Tb2Fe3Al [R-3m]; r2SCAN+DMFT at 600 K with a fixed double counting, paramagnetic, with an assumed rate for phonons; resistivity at 600 K by DMFT 113 μΩ cm
Ba2CoGe2O7 [P-421m]; r2SCAN+U+rVV10; volume 16.1 Å³ per atom [experiment: volume = 16.32 Å³/atom (300 K, diffraction)]
Ag2MgSiTe4 [I-4]; r2SCAN+rVV10; density 5.26 g/cm³; energy above competing phases 18 meV/atom; cohesive energy 3.18 eV/atom
Lu2Co3Al [R-3m]; r2SCAN, from the Fermi surface; mean plasma frequency 3.89 eV
InGeTe3 [P-31m]; AMSET without the carriers' screening of phonons (r2SCAN's bands fitted to HSE06's, with spin-orbit coupling); share of polar phonons in the pure crystal's scattering of holes at 600 K 94 %; ratio of the best axis's peak power factor with holes at 600 K by AMSET to the worst axis's at that doping 1.6; peak power factor with holes at 600 K by AMSET along the best axis 22.0 μW/(cm K²); conductivity with 10¹⁹ holes per cm³ at 600 K by AMSET 78 S/cm; mobility with 10¹⁹ holes per cm³ at 600 K by AMSET 49 cm²/(V s)
Ba4Au3Ga [Pmm2]; Meep, on r2SCAN+rVV10; wire-grid extinction ratio at 193 nm 5.9 dB; wire-grid transmittance at 193 nm 19 %
monoclinic strontium chromate; r2SCAN; lattice thermal conductivity along a at 300 K by the Boltzmann equation in r2SCAN 1.58 W/(m K); lattice thermal conductivity along b at 300 K by the Boltzmann equation in r2SCAN 1.44 W/(m K); lattice thermal conductivity along c at 300 K by the Boltzmann equation in r2SCAN 1.52 W/(m K); free path beyond which half of the heat is carried at 300 K by the Boltzmann equation in r2SCAN 7.8 nm; mean lattice thermal conductivity with one isotope of each element at 300 K by the Boltzmann equation in r2SCAN 1.45 W/(m K); share of the heat-carrying phonons' scattering that is by four-phonon collisions at 300 K by the Boltzmann equation in r2SCAN 20.0 %
Cu2AlBS4 [I-4]; r2SCAN; formation energy -0.70 eV per atom
MgCd2Te3 [Cc], temperature: 300; r2SCAN+rVV10; lattice thermal conductivity in its best direction at 300 K by the Boltzmann equation in r2SCAN 3.84 W/(m K); mean lattice thermal conductivity with one isotope of each element at 300 K by the Boltzmann equation in r2SCAN 3.55 W/(m K); share of the heat-carrying phonons' scattering that is by four-phonon collisions at 300 K by the Boltzmann equation in r2SCAN 23.6 %; free path beyond which half of the heat is carried at 300 K by the Boltzmann equation in r2SCAN 163.3 nm; lattice thermal conductivity along a at 300 K by the Boltzmann equation in r2SCAN 3.60 W/(m K); lattice thermal conductivity along b at 300 K by the Boltzmann equation in r2SCAN 3.40 W/(m K)
BaAg2SiSe4 [I-42m]; r2SCAN+rVV10; density 5.63 g/cm³; energy above competing phases -10 meV/atom; cohesive energy 3.94 eV/atom [experiment: density = 5.631 g/cm³ (tetragonal, calculated from X-ray cell)]
TbCdSn [P63/mmc], (10-14) surface; r2SCAN; surface energy 0.96 J/m²
Zr8Al [I4/mmm]; r2SCAN; bulk modulus 94 GPa
Ba2ZnN2 [I4/mmm]; B3LYP; formation energy -0.54 eV per atom
ordered TbSe0.5S0.5 [R-3m]; r2SCAN (remark: 4f moments left out); net magnetic moment 0.00 μB per atom
4H-SrMnO3 [P63/mmc]; r2SCAN+U; shear modulus 82 GPa; Young's modulus 205 GPa
Sb8Te3 [R-3m]; r2SCAN+rVV10; net magnetic moment 0.00 μB per atom